First-principles data

Task: estimate the r²SCAN result for MnReIr8 (space group P4/m).
Answer: density ρ 20.83 g/cm3, ⟨dNN⟩ 2.685 angstrom, a 6.070 angstrom, lattice parameter c 3.849 angstrom, average distance d_avg from Mn to the 12 nearest atoms 2.734 angstrom and average distance d_avg from Re to the 12 nearest atoms 2.694 angstrom

Q: What does r²SCAN give for Cd₂OSe (space group No. 122)?
A: The density ρ is 6.103 g/cm3, the ⟨dNN⟩ is 2.328 angstrom, the a is 5.624 angstrom, the lattice parameter c is 11.01 angstrom and the average distance d_avg from Se to the 4 nearest atoms is 2.655 angstrom.

Q: What does r²SCAN give for Sr4AlGaTe8 (space group Pm)?
A: The density ρ is 5.095 g/cm3, the ⟨dNN⟩ is 2.830 angstrom, the a is 8.017 angstrom, the b is 6.657 angstrom, the lattice parameter c is 9.377 angstrom and the lattice angle β of the conventional cell is 107.0 °.

When ZnSnN2 (Pna21) is measured, a = 5.954 Å (film, synchrotron XRD, on the paper's own axes).
Q: What does r²SCAN give for wurtzite-derived orthorhombic ZnSnN₂ (space group No. 33)?
A: The density ρ is 6.515 g/cm3, the ⟨dNN⟩ is 2.051 angstrom, the a is 5.855 angstrom, the b is 6.739 angstrom, the lattice parameter c is 5.480 angstrom and the average distance d_avg from Sn to the 4 nearest atoms is 2.070 angstrom.

Q: What does PBEsol give for Cd2Hg2Zn4Se7S (space group Pm)?
A: The density ρ is 6.121 g/cm3, the ⟨dNN⟩ is 2.465 angstrom, the a is 7.141 angstrom, the b is 4.123 angstrom, the lattice parameter c is 13.78 angstrom and the lattice angle β of the conventional cell is 99.97 °.

Q: What does r²SCAN give for the Cu-Ag-Al compound Cu₃AgAl₃ (space group No. 1)?
A: The density ρ is 6.562 g/cm3, the ⟨dNN⟩ is 2.571 angstrom, the a is 4.626 angstrom, the b is 4.659 angstrom, the lattice parameter c is 4.688 angstrom and the average distance d_avg from Ag to the 12 nearest atoms is 2.721 angstrom.

Task: estimate the PBEsol result for the La-Co-Ir-Rh compound La₂Co₃Ir₃Rh₄ (space group No. 44).
Answer: density ρ 12.39 g/cm3, ⟨dNN⟩ 2.599 angstrom, a 8.532 angstrom, b 8.875 angstrom, lattice parameter c 5.107 angstrom and average distance d_avg from Ir to the 8 nearest atoms 2.591 angstrom

Q: What does HSE06 give for SiGeN₄ (space group No. 14)?
A: The density ρ is 5.580 g/cm3, the ⟨dNN⟩ is 1.610 angstrom, the average distance d_avg from Si to the 6 nearest atoms is 1.906 angstrom and the average distance d_avg from Ge to the 6 nearest atoms is 1.979 angstrom.

Q: What does HSE06 give for Li2Ga2SeS3 (space group C2)?
A: The density ρ is 3.283 g/cm3, the ⟨dNN⟩ is 2.335 angstrom, the a is 11.82 angstrom, the b is 5.606 angstrom, the lattice parameter c is 5.673 angstrom and the lattice angle β of the conventional cell is 117.9 °.

Task: estimate the r²SCAN result for Rh₆Al₆Si₂Ge (space group No. 148).
Answer: density ρ 6.720 g/cm3, ⟨dNN⟩ 2.494 angstrom, a 7.078 angstrom, lattice parameter c 15.52 angstrom, average distance d_avg from Si to the 6 nearest atoms 2.473 angstrom and average distance d_avg from Ge to the 6 nearest atoms 2.508 angstrom

Task: estimate the r²SCAN result for SrCaSeS₃ (space group No. 39).
Answer: density ρ 3.575 g/cm3, ⟨dNN⟩ 2.459 angstrom, a 7.544 angstrom, b 8.636 angstrom, lattice parameter c 8.636 angstrom and mean Se NN distance 2.243 angstrom

Task: estimate the PBEsol result for Ba₂La₆Te₅S₃ (space group No. 44).
Answer: density ρ 6.090 g/cm3, ⟨dNN⟩ 3.043 angstrom, a 8.894 angstrom, b 8.973 angstrom, lattice parameter c 12.59 angstrom and average distance d_avg from Te to the 6 nearest atoms 3.195 angstrom

Q: What does r²SCAN give for the Nb-V-Cu compound Nb₃VCu₈ (space group No. 12)?
A: The density ρ is 8.724 g/cm3, the ⟨dNN⟩ is 2.521 angstrom, the a is 8.660 angstrom, the b is 7.836 angstrom, the lattice parameter c is 4.724 angstrom and the lattice angle β of the conventional cell is 95.66 °.

Q: What does r²SCAN give for Hf4NbVGe4 (space group P4/m)?
A: The density ρ is 10.83 g/cm3, the ⟨dNN⟩ is 2.617 angstrom, the a is 6.825 angstrom, the lattice parameter c is 3.780 angstrom, the average distance d_avg from Nb to the 4 nearest atoms is 2.708 angstrom and the average distance d_avg from V to the 4 nearest atoms is 2.633 angstrom.

Task: estimate the PBEsol result for CdZn₅Se₄S₂ (space group No. 157).
Answer: density ρ 5.115 g/cm3, ⟨dNN⟩ 2.392 angstrom, a 6.873 angstrom, lattice parameter c 6.501 angstrom and average distance d_avg from S to the 4 nearest atoms 2.354 angstrom

Q: What does r²SCAN give for the Ir-Rh-Pt-Al compound IrRhPt₄Al₈ (space group No. 10)?
A: The density ρ is 10.13 g/cm3, the ⟨dNN⟩ is 2.535 angstrom, the a is 7.277 angstrom, the b is 4.222 angstrom, the lattice parameter c is 7.309 angstrom and the lattice angle β of the conventional cell is 109.5 °.

Task: estimate the HSE06 result for Ca₃In₄O₉ (calcium indium oxide) (space group No. 155).
Answer: density ρ 5.428 g/cm3, ⟨dNN⟩ 2.173 angstrom, a 5.643 angstrom, lattice parameter c 24.07 angstrom and average distance d_avg from Ca to the 3 nearest atoms 2.301 angstrom

Task: estimate the HSE06 result for Sn₃SiGe₂N₈ (space group No. 8).
Answer: density ρ 6.827 g/cm3, ⟨dNN⟩ 1.953 angstrom, a 10.43 angstrom, b 6.085 angstrom, lattice parameter c 6.019 angstrom and lattice angle β of the conventional cell 125.2 °

Task: estimate the PBEsol result for Pu₂AsP (space group No. 123).
Answer: density ρ 10.80 g/cm3, ⟨dNN⟩ 2.837 angstrom, average distance d_avg from As to the 6 nearest atoms 2.837 angstrom and average distance d_avg from P to the 6 nearest atoms 2.837 angstrom

Q: What does r²SCAN give for Mg2Pb3Se3TeS (space group Imm2)?
A: The density ρ is 6.606 g/cm3, the ⟨dNN⟩ is 2.849 angstrom, the a is 4.131 angstrom, the b is 6.127 angstrom, the lattice parameter c is 21.19 angstrom and the average distance d_avg from Te to the 6 nearest atoms is 3.110 angstrom.

Task: estimate the r²SCAN result for the Pd-Au-Cu-Sn compound Pd₃AuCu₄Sn₄ (space group No. 107).
Answer: density ρ 10.07 g/cm3, ⟨dNN⟩ 2.693 angstrom, a 5.589 angstrom, lattice parameter c 13.15 angstrom, average distance d_avg from Pd to the 9 nearest atoms 2.736 angstrom and average distance d_avg from Au to the 9 nearest atoms 2.753 angstrom

Task: estimate the r²SCAN result for the Lu-Pd-Au compound LuPdAu₃ (space group No. 8).
Answer: density ρ 16.05 g/cm3, ⟨dNN⟩ 2.905 angstrom, a 9.322 angstrom, b 4.107 angstrom, lattice parameter c 6.600 angstrom and lattice angle β of the conventional cell 134.4 °

Experimentally, MnSeO4 (Cmcm) has a density of 4.311 g/cm³ (α, NiSO4 type, X-ray density).
Task: estimate the r²SCAN result for MnSeO₄ (space group No. 63).
Answer: density ρ 4.169 g/cm3, ⟨dNN⟩ 1.727 angstrom, a 5.573 angstrom, b 8.351 angstrom, lattice parameter c 6.774 angstrom and average distance d_avg from Se to the 4 nearest atoms 1.659 angstrom

When InSb2S4Cl (C2/m) is measured, a = 19.877, b = 3.852, c = 11.484 Å (293 K, X-ray diffraction, on the paper's own axes).
Q: What does r2SCAN+D3(BJ) give for InSb₂S₄Cl (space group No. 12)?
A: The density ρ is 4.474 g/cm3, the ⟨dNN⟩ is 2.535 angstrom, the a is 19.88 angstrom, the b is 3.845 angstrom, the lattice parameter c is 11.51 angstrom and the lattice angle β of the conventional cell is 118.3 °.

Q: What does r²SCAN give for MnV₂B₄ (manganese vanadium boride) (space group No. 44)?
A: The density ρ is 5.690 g/cm3, the ⟨dNN⟩ is 1.944 angstrom, the average distance d_avg from Mn to the 7 nearest atoms is 2.204 angstrom and the average distance d_avg from V to the 7 nearest atoms is 2.250 angstrom.

Q: What does r²SCAN give for MoWNi6Ga4 (space group I4/mmm)?
A: The density ρ is 10.29 g/cm3, the ⟨dNN⟩ is 2.509 angstrom, the a is 3.858 angstrom, the lattice parameter c is 19.75 angstrom, the average distance d_avg from W to the 12 nearest atoms is 2.664 angstrom and the average distance d_avg from Mo to the 12 nearest atoms is 2.664 angstrom.

Q: What does PBEsol give for the Ta-Co-Ru compound Ta₂CoRu₃ (space group No. 166)?
A: The density ρ is 13.93 g/cm3, the ⟨dNN⟩ is 2.587 angstrom, the a is 5.015 angstrom, the lattice parameter c is 11.88 angstrom, the average distance d_avg from Co to the 6 nearest atoms is 2.453 angstrom and the average distance d_avg from Ru to the 6 nearest atoms is 2.490 angstrom.

Task: estimate the r²SCAN result for the Ta-Nb-Ru compound Ta₅Nb₃Ru (space group No. 44).
Answer: density ρ 13.57 g/cm3, ⟨dNN⟩ 2.802 angstrom, a 3.268 angstrom, b 9.814 angstrom, lattice parameter c 9.800 angstrom and average distance d_avg from Ta to the 8 nearest atoms 2.838 angstrom

Task: estimate the PBEsol result for Sr₂UCuAgS₅ (space group No. 8).
Answer: density ρ 5.708 g/cm3, ⟨dNN⟩ 2.527 angstrom, a 13.10 angstrom, b 3.945 angstrom, lattice parameter c 9.505 angstrom and lattice angle β of the conventional cell 118.1 °

Task: estimate the r²SCAN result for the Ta-Ni-Pt compound Ta₄NiPt (space group No. 97).
Answer: density ρ 16.36 g/cm3, ⟨dNN⟩ 2.622 angstrom, average distance d_avg from Ni to the 10 nearest atoms 2.649 angstrom and average distance d_avg from Pt to the 10 nearest atoms 2.649 angstrom

Task: estimate the r²SCAN result for InGaSb₂ (indium gallium antimonide) (space group No. 123).
Answer: density ρ 6.809 g/cm3, ⟨dNN⟩ 2.964 angstrom, average distance d_avg from In to the 6 nearest atoms 2.966 angstrom and average distance d_avg from Ga to the 6 nearest atoms 2.966 angstrom

Task: estimate the r²SCAN result for the Co-Ni-Pt compound Co₁₀Ni₃Pt₃ (space group No. 44).
Answer: density ρ 11.94 g/cm3, ⟨dNN⟩ 2.461 angstrom, a 7.155 angstrom, b 7.273 angstrom, lattice parameter c 7.220 angstrom and average distance d_avg from Pt to the 12 nearest atoms 2.587 angstrom